We ran SCAN on alpha-gallium nitride and found that its calculated electronic band gap is 2.23 eV. Experiment gives it a band gap of 3.4 eV (wurtzite, optical).
We ran PBEsol on B5P3As2 (R3m) and found that its hole conductivity effective mass (directional harmonic mean) is 0.261 mₑ.
We ran PBE+D3(BJ) on ordered In0.25Ga0.75Se (P3m1) ((0001) in-plane biaxial strain of +2%, no out-of-plane cell relaxation) and found that its average nearest-neighbour interatomic distance is 2.535 Å, its minimum first-shell coordination distance d_min of Ga is 2.462 Å and its longest Ga bond length in the first coordination shell is 2.623 Å.
We ran PET-OMat-S (machine-learned potential) on Ga2InPAs2 (Imm2) and found that its atomic volume is 24.6 A^3/atom.
We ran PBEsol on NbTa2Si6 (C222) (-1.2% [010] uniaxial strain) and found that its D(E) averaged from about 0.2 eV below to about 0.2 eV above E_F is 0.355 states/eV per atom, its E_strained − E_unstrained is 2.453 meV per atom and its uniaxial normal stress (compression negative) is -4.513 GPa.
We ran revTPSS on NiCoFe (I4mm) and found that its magnetic moment is 1.69 μB per atom. Experiment gives Fe0.3333Co0.3333Ni0.3333 (alloy, Fm-3m) a saturation moment per atom of 1.7 μB (5 K, SQUID magnetometry).
When Cd2SSe (Cm) (Cm order with 56% unlike pairs) is calculated with PET-OMAD-S (machine-learned potential), the atomic volume is 26.4 A^3/atom.
We ran PBE+D3(BJ) on ordered Na3OCl0.5Br0.5 (P4/mmm) and found that its calculated smallest direct gap is 1.972 eV.
We ran PBEsol on ordered Mg0.5Zn0.5O (R-3m) (+1.5% (0001) biaxial strain) and found that its calculated smallest direct gap is 2.096 eV. In experiments on Mg0.5Zn0.5O (alloy, P63mc), the band gap is 4.5 eV (film).
When RbKAu2 (Fm-3m) (at 1 GPa) is calculated with MACE-MPA-0 (machine-learned potential), the lowest optical phonon frequency at Γ (imaginary shown as negative) is 29.95 cm^-1.
We ran MACE-MPA-0 (machine-learned potential) on ZrZn4P2Sb2 (P4/mmm) and found that its bulk modulus B is 72 GPa.
When NaLuPd6O8 (Pm-3) is calculated with SevenNet-l3i5 (machine-learned potential), the atomic volume is 12.3 A^3/atom.
We ran PET-MAD-S 1.6 (machine-learned potential) on ordered Cd0.5Zn0.5O (P3m1) (-1% (0001) biaxial strain) and found that its E_strained − E_unstrained is 1.263 meV per atom and its half-trace of the in-plane stress tensor (compression negative) is -1.486 GPa.
When delta-MoN (P63mc) (-2% biaxial strain in the (0001) plane) is calculated with LDA (remark: doubtful: the average over energy may be far from the value at the Fermi level itself, and can even change the other way), the D(E) averaged from about 0.4 eV below to about 0.4 eV above E_F is 0.427 states/eV per atom.
When rhodium (Fd-3m) is calculated with PBE, the mass density is 11.32 g cm⁻³, the average nearest-neighbour interatomic distance is 2.666 Å, the a-axis lattice constant is 7.130 Å and the Rh-site bond distance averaged over the first neighbor shell is 2.788 Å. When Rh (fcc, Fm-3m) is measured, the density is 12.44 g/cm³ (293 K).
When ordered Hf0.5Zr0.5Si1.5Ge0.5 (Cm) (fixed HfTiSi3Ge cell) is calculated with optB88-vdW, the calculated electronic band gap is 0.00 eV.
We ran PBE on hafnium diselenide (I-42d) and found that its mass density is 5.228 g cm⁻³, its average nearest-neighbour interatomic distance is 2.527 Å, its a-axis lattice constant is 6.266 Å, its c lattice constant is 10.88 Å and its ⟨d⟩ from the Hf site to its 4 NNs is 2.527 Å. As measured, HfSe2 (P-3m1) has a density of 7.46 g/cm³.
When Cu3Au-type Zn3Ti is calculated with PBE, the bulk modulus B is 99 GPa.
We ran AM05 on PbC (R-3m) and found that its calculated electronic band gap is 0.00 eV.
We ran HSE06@PBE on ordered Hf0.5Zr0.5O2 (P4/mmm) and found that its calculated electronic band gap is 5.24 eV.
When GeVCSn (P-4m2) is calculated with LDA, the D(E) averaged from about 0.2 eV below to about 0.2 eV above E_F is 0.671 states/eV per atom, the DOS spin polarization near E_F is 16.66 % and the maximum local spin moment is 0.790 μ_B.
We ran r2SCAN on CoAg (P-6m2) and found that its calculated electronic band gap is 0.00 eV.
We ran PBE on rock-salt hafnium nitride (Fm-3m) and found that its atomic volume is 11.7 A^3/atom. Measurements on HfN (Fm-3m) find a volume of 11.53 Å³/atom (diffraction).
When orthorhombic TiLa2O5 is calculated with PBEsol, the hole conductivity effective mass (directional harmonic mean) is 2.117 mₑ.